Calculated properties

1. ordered Si0.5Sn0.5 (P-6m2), under 3 GPa pressure: PET-OMAD-S (machine-learned potential) lowest zone-centre optic mode frequency (negative when imaginary) 37.70 cm⁻¹, directionally averaged lattice thermal conductivity κ_L at room temperature 27.09 W/(m K), lattice contribution to the thermal conductivity normal to the c axis at room temperature 28.91 W/(m K), κ_L,c(300 K) 23.45 W/(m K), isotropic average of the lattice thermal conductivity tensor at room temperature in the absence of isotopic disorder 29.99 W/(m K)
2. VRuP (F-43m): DFT-r2SCAN lowest zone-centre optic mode frequency (negative when imaginary) 257.0 cm⁻¹, average high-frequency dielectric constant 24.57, directionally averaged lattice thermal conductivity κ_L at room temperature 44.79 W/(m K), isotropic average of the lattice thermal conductivity tensor at room temperature in the absence of isotopic disorder 48.52 W/(m K), polarization-averaged long-wavelength refractive index 4.957, optical anisotropy Δn (n_e − n_o) 0.000
3. corundum-type V2O3 (R-3c): HSE12s average volume per atom 10.0 Å³ per atom; vs measured: volume = 9.86 Å³/atom (diffraction)
4. NbTi2SiC4 (P3m1): DFT-r2SCAN theoretical band gap E_g 0.00 eV
5. Li2ZnGeS4 (I-42m): r2SCAN-L (remark: doubtful: it includes the strain energy of another functional's geometry) ΔH_f -1.00 eV/atom
6. KTlO2 (P-3m1): DFT-HSE06 theoretical smallest valence-to-conduction band gap at the same k-point 2.187 eV
7. SrSnF6 (R-3m): HSE06+BSE binding energy E_bind of the lowest momentum-direct exciton 1.908 eV, real part of the complex refractive index at 589 nm with excitonic effects 1.575
8. L1₂-ordered Pt3Ag, (001) biaxial strain, ε = +2.4%: WC DOS within ~0.2 eV of E_F 0.935 states/eV per atom, average v_F 4.100 10⁵ m/s
9. Sr2CaPbS4 (P2/m): PET-OMAD-S (machine-learned potential) G_VRH 31.80 GPa, isotropic Young's modulus in the Voigt–Reuss–Hill (VRH) scheme 79.68 GPa, polycrystalline Poisson's ratio ν (Hill average) 0.253, aggregate compressional wave velocity V_P 4.625 km/s, polycrystalline shear wave velocity 2.660 km/s, Debye temperature from elastic wave velocities 299.1 K
10. K2NaTa3O9 (P-3m1): DFT (LDA) ΔH_f -3.03 eV/atom
11. Hf2ZrS2Te4 (C2/m): rMS-RPBEl DOS within ~0.4 eV of E_F 0.208 states/eV per atom
12. NbNiCo4 (F-43m): DFT-HSE06 (remark: doubtful) ΔH_f -0.02 eV/atom
13. Ag3SbO4 (P-43n), uniaxial strain ∥ [110]: -2%: DFT-HSE06 (remark: doubtful) theoretical smallest valence-to-conduction band gap at the same k-point 0.851 eV
14. Hf2VSSe5 (P3m1), at the lattice parameters of Hf2SnSSe5: rVV10 DOS within ~0.2 eV of E_F 0.404 states/eV per atom, spin polarization around the Fermi energy 76.83 %, largest single-site spin moment (m_max) 1.412 Bohr magnetons
15. MnFeInGa (Pmmm): PBEsol+DMFT largest local d moment surviving at long times in the paramagnet 3.253 Bohr magnetons, instantaneous d-shell moment (maximum over sites) 3.463 Bohr magnetons
16. ZrMn2O6 (P-31m), under 10 GPa pressure: AM05+U+SOC (remark: not the ground state) net magnetic moment μ 0.67 μB per atom
17. CeSnO4 (P4/mmm), 1 + 1 superlattice: mTASK electron band mass 0.45 m₀
18. InB3Sb4 (P-4m2): MACE-MPA-0 (machine-learned potential) (remark: doubtful: it relaxed to a cell whose proportions differ from the given one's by over 8%) ΔH_f 0.31 eV/atom
19. ZrAlC2 (P4/mmm): DFT-r2SCAN average volume per atom 11.7 Å³ per atom
20. WC (Fm-3m), on the lattice of TiC: DFT-HSE06 (remark: doubtful) average v_F 8.721 10⁵ m/s
21. Y2NiAg (Amm2): PET-OMat-S (machine-learned potential) (remark: without LO-TO splitting) highest phonon wavenumber at q = 0 (without LO–TO splitting) 183 cm⁻¹
22. Ru4NiAu (P4/mmm): AM05+SOC DOS within ~0.2 eV of E_F 1.229 states/eV per atom, largest single-site spin moment (m_max) 0.242 Bohr magnetons, max. abs. orbital moment on a single atom 0.033 Bohr magnetons
23. L10 VPt, +2% biaxial strain parallel to (001), zero out-of-plane strain: DFT-r2SCAN (remark: without LO-TO splitting) highest phonon wavenumber at q = 0 (without LO–TO splitting) 210 cm⁻¹
24. Co4AlIn2Ge (Pmmm), (001) biaxial strain, ε = +4.5%: DFT-r2SCAN net magnetic moment μ 0.39 μB per atom
25. TiTa4 (R-3m): r2SCAN+SOC DOS within ~0.2 eV of E_F 1.488 states/eV per atom
26. Lu3Ru2In (P4/mmm): r2SCAN+SOC DOS within ~0.4 eV of E_F 0.452 states/eV per atom
27. PbF4 (I41/amd): DFT-r2SCAN (remark: without LO-TO splitting) highest phonon wavenumber at q = 0 (without LO–TO splitting) 518 cm⁻¹
28. RuPb2 (I4/mcm), at 4.5 GPa: DFT-PBEsol DOS within ~0.2 eV of E_F 0.834 states/eV per atom
29. AuCu (Pm-3m): DFT-HSE06 ΔH_f -0.07 eV/atom; vs measured: AuCu (AuCu I, P4/mmm): formation enthalpy = -17.9 kJ/mol (298 K)
30. Rb3NbSeTe3 (R3m), (0001) biaxial strain, ε = +2.4%: DFT-HSE06 theoretical smallest valence-to-conduction band gap at the same k-point 1.968 eV
31. LiScRhAs (F-43m): DFT-HSE06 electron band mass 0.37 m₀
32. AlN (Fm-3m), -1.2% biaxial strain in the (001) plane: DFT-r2SCAN (remark: without LO-TO splitting) highest phonon wavenumber at q = 0 (without LO–TO splitting) 517 cm⁻¹; vs measured: AlN (F-43m): highest zone-centre phonon = 646 cm⁻¹ (film, infrared spectroscopic ellipsometry)